Computed values

Ba₂PdS (R3̄m) by PET-OMat-S (machine-learned potential) => volume 34.7 Å³/atom
Ti2Sn (P63/mmc) by WC => volume 17.7 Å³/atom [experiment: volume 17.81 Å³/atom (diffraction)]
NiCr2SnO6 (R3), +1.5% biaxial strain in the (11-20) plane by rigid-ion Morse (force field) => volume 10.7 Å³/atom
Mg₅Se₄Te (I4/mmm) by MACE-MPA-0 (machine-learned potential) => volume 22.1 Å³/atom
Hg₃ZnS₂Te₂ (P3m1) by Stillinger-Weber (force field) => volume 27.8 Å³/atom
CaNi₃Si₂ (P6/mmm), (101̄0) biaxial strain, ε = -2% by GGA-PBEsol => volume 13.4 Å³/atom
Mg₂SiGeO₆ (P1), uniaxially strained by +1.5% along [001] by PET-OMat-S (machine-learned potential) => volume 11.3 Å³/atom
As₂SO₂ (P1), P1 configuration, 56% heteroatomic pairs by SevenNet-l3i5+D3(BJ) (machine-learned potential) => volume 19.9 Å³/atom
Ge6TeSe3S2 (P1), -2% biaxial strain in the (001) plane by GGA-PBEsol => volume 21.3 Å³/atom
GaSb (Fm-3m) by GGA-PBEsol => volume 23.1 Å³/atom
InGeP (R3m) by r²SCAN => volume 23.2 Å³/atom
Be₂BO₃H (R3̄c), (0001) biaxial strain, ε = +1.5% by r²SCAN => volume 9.7 Å³/atom
Y₂PdPtGa₄Al₈ (I4/mmm) by r²SCAN => volume 18.1 Å³/atom
IrPtCo6Si4 (Pm), +0.5% biaxial strain in the (001) plane by GGA-PBEsol => volume 11.3 Å³/atom
Ca₂Ag₂Ni₇Au (Pm) by GGA-PBEsol => volume 14.2 Å³/atom
Sc₆TaO₁₂ (R3̄) by r²SCAN => volume 11.5 Å³/atom